First-principles data

Calculations on TiNbMo₁₄ [#65] with PET-MAD-S 1.6 (machine-learned potential) yield an atomic volume of 16 Å³ per atom.
With r²SCAN, we obtain for Ta₄N₅ [#87] (uniaxial strain ε = -4.5% along [100]) a lattice parameter c of 4.302 Å, a density of 13.41 g/cm^3, an average nearest-neighbor distance of 2.086 Å, a smallest first-neighbour distance of tantalum of 2.021 Å, a longest Ta–X distance (X = first-shell neighbor) of 2.201 Å and a mean transverse strain ε_trans of 0.972 %. In experiments on unstrained Ta4N5 (I4/m), a = 6.835, c = 4.272 Å.
Calculations on WSn₄C₅ [#156] with AM05 yield an electronic DOS in a window of about ±0.2 eV centered on the Fermi energy of 0.228 states/eV per atom.
With SevenNet-0 (machine-learned potential), we obtain for ZnIn₄P₄Se [#160] a Voigt–Reuss–Hill shear modulus of 27.03 GPa, an E_Hill of 69.60 GPa, an elastic tensor component C11 of 94.40 GPa, an elastic tensor component C12 of 37.20 GPa, an elastic tensor component C13 of 33.49 GPa and an elastic tensor component C33 of 93.86 GPa.
With GGA-PBEsol, we obtain for VNi₃Si₂ [#187] an atomic volume of 11 Å³ per atom.
With optB86b-vdW+SOC, we obtain for MnTe₂ [#186] a magnetic moment of 1.0 μB per atom.
Calculations on 1T-TiS₂ with GFN1-xTB (tight binding) (remark: doubtful: it relaxed to a cell whose proportions differ from the given one's by over 8%) yield an atomic volume of 17 Å³ per atom. In the lab, it shows a volume of 19.14 Å³/atom (diffraction).
With MACE-MPA-0 (machine-learned potential), we obtain for LuAlB2O6 [R-3] an E_form of -3.1 eV per atom.
Calculations on Ti₂Ta₃V₃ [#71] (in the Ti₂Ta₃Nb₃ lattice) with SG4 yield an electronic DOS in a window of about ±0.2 eV centered on the Fermi energy of 1.701 states/eV per atom.
With HSE, we obtain for Hf5P4 [I4/m] an electronic DOS in a window of about ±0.2 eV centered on the Fermi energy of 0.414 states/eV per atom.
With r²SCAN, we obtain for hcp Ni [#194] (uniaxial strain ε = +3% along [0001]) a magnetic moment of 0.7 μB per atom. Experiment gives unstrained Ni (Fm-3m) a saturation moment per atom of 0.606 μB (at absolute zero).
Calculations on Sr3Ga3Ge2TaO14 [P321] with SevenNet-0+D3(BJ) (machine-learned potential) yield an E_form of -2.5 eV per atom.
Calculations on TaPt₆Pb [#65] (Cmmm-ordered) with GGA-PBEsol yield an E_form of -0.3 eV per atom.
Calculations on In₂GaBNP₃ [#1] (-1% (010) biaxial strain) with GGA-PBEsol (remark: doubtful: the gap is so narrow that the bands may be inverted) yield an electron effective mass of 0.27 mₑ.
Calculations on VCo₄Si₅ [#156] with GGA-PBEsol yield an electronic DOS in a window of about ±0.2 eV centered on the Fermi energy of 0.559 states/eV per atom.
Calculations on Ge₂SnSSe₂ [#5] (C2 ordering, 50% unlike pairs) with HSE yield a calculated band gap of 0.4 eV.